DFT results

With r2SCAN meta-GGA, we obtain for rhombohedral Cr₂V₃Se₆ [R3̄] a V/N of 19.0 Å^3/atom. Calculations on MgZrNi2Sb2 [I-42d] with r2SCAN meta-GGA yield a V/N of 18.7 Å^3/atom. With r2SCAN meta-GGA, we obtain for hexagonal NaEuZnO₃ [P6₃mc] a V/N of 13.7 Å^3/atom. With r2SCAN meta-GGA, we obtain for orthorhombic TlCdCl₃ [Pnma] a V/N of 26.7 Å^3/atom. In experiments on TlCdCl3 (Pnma), the volume is 26.44 Å³/atom (diffraction). Calculations on orthorhombic Rb₃AsSe₄ [Pnma] with r2SCAN+rVV10 yield a V/N of 33.8 Å^3/atom. With r2SCAN meta-GGA, we obtain for rhombohedral TlSrHfTaO₆ [R3] a V/N of 13.6 Å^3/atom. Calculations on trigonal Na₂BeH₄ [P3̄m1] with r2SCAN meta-GGA yield a V/N of 11.0 Å^3/atom. With r2SCAN meta-GGA, we obtain for defect chalcopyrite CdIn₂Te₄ a V/N of 36.4 Å^3/atom. Experiment gives it a volume of 34.10 Å³/atom (diffraction). With r2SCAN meta-GGA, we obtain for PbFCl-type PrOCl [P4/nmm] a V/N of 19.1 Å^3/atom. Experimentally, it has a volume of 18.63 Å³/atom (diffraction). With r2SCAN+U, we obtain for LiMn2OF3 [I4mm] a V/N of 11.3 Å^3/atom. With r2SCAN meta-GGA, we obtain for tetragonal CsMnO₄ [I4₁/amd] a V/N of 19.1 Å^3/atom. Measurements on CsMnO4 (Pnma) find a volume of 19.32 Å³/atom (diffraction). With DFT (PBE), we obtain for tetragonal CsTcO₄ [I4₁/a] a V/N of 22.8 Å^3/atom.